DFT results

| Formula | Symmetry | experiment | Theory | Remark | Result |
|---|---|---|---|---|---|
| rhombohedral bismuth telluride | - | volume = 33.95 Å³/atom (diffraction) | r2SCAN-L | - | volume per atom 37.1 Å³ per atom |
| hexagonal copper(II) sulfide | - | CuS (P63/mmc): highest zone-centre phonon = 475 cm⁻¹ (film, Raman spectroscopy) | revTPSS | without LO-TO splitting | maximum zone-center phonon frequency (no LO-TO splitting) 435 1/cm |
| rhombohedral antimony telluride | R-3m, No. 166 | - | RPBE | it relaxed far from the starting structure; from a calculation that gave no moduli | c11 43.8 GPa; c12 9.6 GPa; c13 0.4 GPa; c33 1.4 GPa; c44 0.0 GPa; c66 17.1 GPa |
| orthorhombic chromium arsenide | - | a = 3.49 Å (oP8, on the paper's own axes) | revPBE+D3 | - | a-axis length 5.440 Å; b-axis lattice constant 3.530 Å; lattice constant c 5.982 Å |
| manganese germanium diarsenide | I-42d, No. 122 | - | r2SCAN+rVV10 | - | site-resolved spin magnetic moment of Mn 4.06 μB |
| skutterudite CoAs3 | Im-3 | volume = 17.20 Å³/atom (diffraction) | MS2 | - | volume per atom 16.9 Å³ per atom |
| titanium monoboride | Pnma, No. 62 | volume = 10.67 Å³/atom (diffraction) | DFT-PBE | - | volume per atom 10.7 Å³ per atom |
| hexagonal yttrium orthoaluminate | - | a = 3.68, c = 10.52 Å ((1,0)-type) | DFT-HSE06 | - | a-axis length 3.453 Å; lattice constant c 11.333 Å |
| rubidium hexafluorozirconate | P-3m1, No. 164 | - | r2SCAN+D3 | the highest of several in any direction | longitudinal-optical (LO) phonon frequency at the Brillouin zone center 587 1/cm |
| Ru2Si3 | Pbcn | - | DFT-PBE | - | formation energy -0.62 eV atom⁻¹ |
| Co2MnGe | Fm-3m | ordered moment = 0.75 μB (for Co, spin moment, neutron scattering), ordered moment = 3.25 μB (for Mn, XMCD) | rVV10 | - | site-resolved spin magnetic moment of Co 1.05 μB; site-resolved spin magnetic moment of Mn 2.92 μB |
| NaS2Yb | R-3m, No. 166 | - | r2SCAN0 | - | site-resolved spin magnetic moment of Yb 0.99 μB |